C54 titanium digermanide (space group Fddd, orthorhombic), cell setting with a < b < c by r2SCAN -> lattice constant a 5.034 Å, lattice constant b 8.621 Å, lattice constant c 8.747 Å [expt.: a = 8.611, b = 5.031, c = 8.789 Å (powder XRD, on the paper's own axes)]